First-principles data

Task: estimate the LDA result for the (1 0 0) surface plane of In2GaAs3 (I-4m2) (8.4 Å thick).
Answer: calculated E_gap 0.77 eV

Task: estimate the HSE06@PBE result for the (10-10) surface plane of 4H-silicon carbide (P63mc) (5.3 Å thick hydrogen-passivated film).
Answer: calculated E_gap 4.21 eV
Experiment gives bulk SiC (4H, P63mc) a band gap of 3.26 eV (below 5 K).

Q: What does PBE+D3(BJ) give for In3Sr (P63/mmc)?
A: The calculated E_gap is 0.00 eV.

Task: estimate the PBEsol+D3 result for the (1 1 0) surface plane of cubic aluminum antimonide (8.8 Å thick).
Answer: calculated E_gap 0.76 eV
In experiments on bulk AlSb (F-43m), the band gap is 1.6 eV (300 K).

Task: estimate the HSE06@PBE result for thallium fluoride-I.
Answer: calculated E_gap 3.76 eV

Task: estimate the r²SCAN+rVV10 result for β-diniobium nitride.
Answer: calculated E_gap 0.00 eV
In the lab, Nb2N (hexagonal, P63/mmc) shows a band gap of 0 eV (a metal, no gap).

Q: What does PBE give for the (10-10) surface plane of GaSn (P63/mmc) (15.3 Å thick)?
A: The calculated E_gap is 0.00 eV.

Task: estimate the HSE06 result for the (11-20) surface plane of Pb2SSe (R-3m) (8.5 Å thick).
Answer: calculated E_gap 1.79 eV
In the lab, bulk PbS0.5Se0.5 (alloy, Fm-3m) shows a band gap of 0.33 eV (300 K).

Q: What does HSE06 give for a sheet of MgZnAsCl (P3m1) (1 layer)?
A: The calculated E_gap is 0.55 eV.

Task: estimate the HSE06@PBE result for the (11-20) surface of Ga2AlP2As (P3m1) (3.9 Å film).
Answer: calculated E_gap 2.68 eV

Task: estimate the PBE result for NaCl-type silver chloride.
Answer: calculated E_gap 1.15 eV
Experiment gives AgCl (Fm-3m) a band gap of 3.2 eV (indirect).

Q: What does HSE06@PBE give for Sn4S5Se3 (Pm)?
A: The calculated E_gap is 1.48 eV.
In experiments on SnS1.25Se0.75 (alloy, P-3m1), the optical gap is 1.71 eV (300 K, piezoreflectance).

Q: What does HSE06@PBE give for the (0 1 0) surface plane of BiSbSe3 (Cc) (11.2 Å thick)?
A: The calculated E_gap is 1.49 eV.

Task: estimate the PBEsol result for the (100) surface of TaVO4 (Cmmm) (9.8 Å film).
Answer: calculated E_gap 0.00 eV

Q: What does HSE06@PBE give for the (10-10) surface of BaCP2 (R-3m) (7.5 Å film)?
A: The calculated E_gap is 1.58 eV.

Task: estimate the LDA result for Li2NbOsO6 (R-3).
Answer: calculated E_gap 0.00 eV

Q: What does PW91 give for a sheet of Bi3Sb3Se5S4?
A: The calculated E_gap is 0.64 eV.

Q: What does WC give for ZrCuSiAs (P4/nmm)?
A: The calculated E_gap is 0.00 eV.

Q: What does HSE06 give for MgZnV2F10 (C2)?
A: The calculated E_gap is 3.27 eV.

Q: What does HSE06 give for the (1 0 0) surface plane of matlockite-type barium hydride chloride (11.1 Å thick)?
A: The calculated E_gap is 4.45 eV.

Task: estimate the HSE06@PBE result for a sheet of PdPtSe2S2 (P-1) (2L).
Answer: calculated E_gap 1.80 eV

Task: estimate the HSE06 result for Cd3SSeTe (P3m1).
Answer: calculated E_gap 0.81 eV

Task: estimate the PBE0@PBE result for PbSnBr4 (C2/m).
Answer: calculated E_gap 3.58 eV

Q: What does r²SCAN+rVV10 give for the (1 0 0) surface plane of W4Mo (C2/m) (19.3 Å thick)?
A: The calculated E_gap is 0.00 eV.

Task: estimate the PBEsol result for the (11-20) surface plane of platinum diantimonide (PtSb2) (P-3m1) (9.8 Å thick).
Answer: calculated E_gap 0.00 eV
In the lab, bulk PtSb2 (Pa-3) shows a band gap of 0.07 eV (295 K).

Q: What does LDA give for the (11-20) surface of HfTiTaN3 (P3m1) (9.2 Å film)?
A: The calculated E_gap is 0.00 eV.

Task: estimate the HSE06 result for the (11-20) surface plane of Al2NP (P3m1) (8.7 Å thick).
Answer: calculated E_gap 1.96 eV

Q: What does HSE06@PBE give for B-Nb2O5 (C2/c)?
A: The calculated E_gap is 4.56 eV.
When Nb2O5 (amorphous) is measured, the band gap is 3.4 eV.

Q: What does r²SCAN give for the (001) surface of MgGeO2 (Pnma) (15.1 Å film)?
A: The calculated E_gap is 1.81 eV.

Q: What does BLYP+D3 give for the (0 0 1) surface plane of CsSbO2 (C2/c) (9.4 Å thick)?
A: The calculated E_gap is 2.19 eV.

Q: What does HSE06@PBE give for a sheet of BiAsSeTe2 (R3m) (1L)?
A: The calculated E_gap is 1.27 eV.

Q: What does GW (G0W0 from PBEsol) give for MgZnO2 (Cmmm)?
A: The calculated E_gap is 3.71 eV.
When MgZnO2 (alloy, P63mc) is measured, the band gap is 4.5 eV (film).